DFT results

* trigonal Ag3HfRh8 [P3m1]: r2SCAN+SOC volume 15.7 Å³/atom
* Sc2CdGa2 [P4/mbm]: HISS volume 19.7 Å³/atom
* triclinic C10H6N2O4 [P-1], pressure: 4.5 GPa: PET-OMat-S+D3(BJ) (machine-learned potential) volume 8.2 Å³/atom [measured: C10H6N2O4 (P-1) at ambient pressure: volume 10.78 Å³/atom (diffraction)]
* cubic VRh3 [Pm-3m], +0.8% (001) biaxial strain: PBEsol volume 13.4 Å³/atom [measured: unstrained VRh3 (Pm-3m): volume 13.55 Å³/atom (diffraction)]
* trigonal VTaSiC3 [P3m1]: PBEsol volume 11.8 Å³/atom
* Zr6CN4O [C2], +1.5% biaxial strain in the (001) plane: PBEsol volume 12.2 Å³/atom
* orthorhombic Sn4Se3Te [Cmmm]: r2SCAN volume 28.5 Å³/atom
* MoNb2AlC3 [R3m]: PBEsol volume 11.5 Å³/atom
* rhombohedral Cs2SrTe2O8 [R-3m]: SevenNet-l3i5 (machine-learned potential) volume 20.7 Å³/atom
* triclinic C6H8Al2O4 [P-1], -1% [001] uniaxial strain: PET-OMat-S+D3(BJ) (machine-learned potential) volume 9.4 Å³/atom
* rhombohedral Pt3Zn4 [R-3m]: r2SCAN+rVV10 volume 15.1 Å³/atom
* rhombohedral Cd6S5Se [R3m]: PET-OMAD-S (machine-learned potential) volume 25.3 Å³/atom
* TiMoS2Te2 [P3m1]: r2SCAN+D3(BJ) volume 22.3 Å³/atom
* monoclinic Y4ZnPdAu2Al8 [Cm], +3% [001] uniaxial strain: r2SCAN volume 19.4 Å³/atom
* triclinic Mg2V2O7, -1% [010] uniaxial strain: HSE06 volume 12.1 Å³/atom [measured: unstrained Mg2V2O7 (P-1): volume 12.13 Å³/atom (diffraction)]
* Na2ScTiO4 [P2/m], +2.4% biaxial strain in the (001) plane: r2SCAN volume 11.5 Å³/atom
* CsCl-type CsBr, -2.4% (110) biaxial strain: vdW-DF2 volume 41.9 Å³/atom
* Zr4ZnCdC [P-1]: MACE-MPA-0 (machine-learned potential) volume 19.1 Å³/atom
* rhombohedral In4Al3P5As2 [R3m], pressure: 6 GPa: r2SCAN volume 22.4 Å³/atom
* hexagonal AuH [P6_3mc]: r2SCAN (remark: doubtful) volume 12.8 Å³/atom
* trigonal Cd3HgSSe3 [P3m1]: WC volume 27.5 Å³/atom
* tetragonal Ca2Sr2SiGe [P-4m2], pressure: 3 GPa: r2SCAN volume 31.5 Å³/atom
* TaW3Se8 [Pmm2]: r2SCAN+D3(BJ) volume 20.9 Å³/atom
* orthorhombic ZrTiFe2Ir2Ga2 [I222]: r2SCAN volume 14.1 Å³/atom
* tetragonal V3Fe4 [I4/mmm]: PBEsol (remark: doubtful) volume 11.6 Å³/atom
* orthorhombic Ba2SrTi3O9 [Amm2], -3% (010) biaxial strain: rigid-ion Morse (force field) (remark: doubtful) volume 12.1 Å³/atom
* trigonal HfSn4S4Se6 [P3m1], +1% (0001) biaxial strain: r2SCAN+D3(BJ) volume 25.1 Å³/atom
* Rb3KCa2Pb2 [Pm], +1% biaxial strain in the (100) plane: PET-MAD-S 1.6 (machine-learned potential) volume 52.9 Å³/atom
* AlBiS [Cmc21], -1% biaxial strain in the (001) plane: vdW-DF volume 29.2 Å³/atom
* cubic NbMnPtAl [F-43m]: r2SCAN volume 15.5 Å³/atom
* orthorhombic Pb4Ge3Sn [Amm2], pressure: 1 GPa: MACE-MPA-0 (machine-learned potential) volume 33.0 Å³/atom
* orthorhombic VCoGe [Pnma]: PBEsol volume 12.4 Å³/atom